r2SCAN run on PReRuSi (P2₁, monoclinic) finished: calculated least direct gap = 0.38 eV
r2SCAN run on FMnSbSr (P4/nmm, tetragonal) finished: volume = 22.1 Å³ per atom
r²SCAN+U+rVV10 run on Br₃HI₂W₂ (Cm, monoclinic) finished: net moment = 0.00 μB per atom
PBE run on KO₂Sc (R-3m, rhombohedral) finished: volume = 14.0 Å³ per atom
PBE run on IrY₄ (P4/nbm, tetragonal) finished: volume = 29.6 Å³ per atom
r²SCAN, harmonic run on AgInS₂ (R-3m, rhombohedral), element: Ag finished: root-mean-square displacement of Ag along one axis at 298 K by r2SCAN = 0.148 Å
r²SCAN+U run on Cs₂NiO₄Tl (Aem2, orthorhombic) finished: energy of formation = -1.14 eV per atom
r2SCAN run on CrB-type PtZr finished: shear modulus = 59 GPa, Young's modulus = 159 GPa
HSE06 run on IK₃Na₂Se₄ (R-3m, rhombohedral) finished: calculated least direct gap = 1.97 eV
r2SCAN run on MoP₂V (P6₃/mmc, hexagonal) finished: net moment = 0.00 μB per atom
DFT (r²SCAN) run on Ca₂MnO₆W (R3, rhombohedral) finished: band gap of the r2SCAN run from which G0W0 starts = 1.86 eV
r²SCAN+rVV10 run on OS₂Sb₂ (C2, monoclinic) finished: calculated least direct gap = 0.61 eV
r2SCAN run on MAB phase Mn2AlB2 (Cmmm) finished: magnetisation μ0M in r2SCAN = 0.00 T
r2SCAN run on Ba2MgMoO6 (P-3m1) finished: volume = 13.6 Å³ per atom
r²SCAN+rVV10 run on H₃₀Si₁₄C₆O₂₅ (R-3, rhombohedral) finished: energy of formation = -1.60 eV per atom
r2SCAN run on Au₄Ho₃Sb₄ (P-43m, cubic) finished: density = 10.37 g/cm³, energy above competing phases = 37 meV/atom, states at Fermi level = 0.24 per eV per atom
r2SCAN run on Ba₂GdO₆W (Fm-3m, cubic) finished: energy of formation = -3.08 eV per atom
r²SCAN+U run on Mn₂O₃ (Pca2₁, orthorhombic) finished: largest atomic moment = 3.41 μB, magnetisation = 0.00 T, lead of parallel spins over the best other order = -10 meV per magnetic atom [experiment: Mn2O3 (Pbca): ordered moment = 3.5 μB (for Mn, 2 K, neutron powder diffraction)]
r2SCAN run on MgCuBe (Cmcm) finished: calculated band gap = 0.00 eV
r2SCAN run on CrMnO₄Zn (C222₁, orthorhombic) finished: largest atomic moment = 3.26 μB, magnetisation = 0.00 T, lead of parallel spins over the best other order = -41.5 meV per magnetic atom
r²SCANh run on O₆Rb₂TeTi (R3, rhombohedral) finished: calculated least direct gap = 3.70 eV, density = 4.65 g/cm³, energy above competing phases = 11 meV/atom
HSE06 run on O₂Te (Fdd2, orthorhombic) finished: calculated band gap = 4.40 eV [experiment: O2Te (α, P41212): optical gap = 3.75 eV]
PBE run on In₃Pd₄Tb (P4/mmm, tetragonal) finished: volume = 19.0 Å³ per atom
r2SCAN run on BCClSr (Cmce, orthorhombic) finished: bulk modulus = 66 GPa